Calculated properties

crystal & space group & functional & incompressibility [GPa] & experiment \\
\hline
Ni5ZnP & P4/mmm & DFT (r2SCAN) & 200 & - \\
Bi$_2$InK$_2$Na & Ibam & r2SCAN+rVV10 & 19 & - \\
HgTe$_4$Zn$_3$ & Pmn2$_1$ & r2SCAN+rVV10 & 50 & - \\
CrTe$_3$ & P2$_1$/c & r2SCAN+rVV10 & 28 & - \\
B$_4$Ca$_2$Ru$_5$ & Fmmm & DFT (r2SCAN) & 169 & - \\
Ni$_9$Si$_2$Ti & P4/mmm & DFT (r2SCAN) & 231 & - \\
Al$_3$TiY$_2$ & R-3m & DFT (r2SCAN) & 82 & - \\
F$_2$Sr & Pnma & DFT (r2SCAN) & 74 & bulk modulus 74 GPa (powder, diamond-anvil X-ray diffraction) \\
La2CuSnO6 & P21/m & DFT (r2SCAN) & 149 & - \\
FeGe$_2$HfZr & C2/m & DFT (r2SCAN) & 141 & - \\
BaCr$_2$La$_2$O$_7$ & I4/mmm & r2SCAN+U & 165 & - \\
Al$_4$Pd$_2$Sc$_3$ & C2/m & DFT (r2SCAN) & 104 & - \\
hexagonal Al$_3$Ni$_2$Er & P6/mmm & DFT (r2SCAN) & 126 & - \\
CuMgP & F-43m & DFT (r2SCAN) & 87 & - \\
AuO$_6$Se$_2$Sr & C2/c & DFT (r2SCAN) & 47 & - \\
Mo$_2$Ta$_3$W$_4$ & P-3m1 & DFT (r2SCAN) & 270 & - \\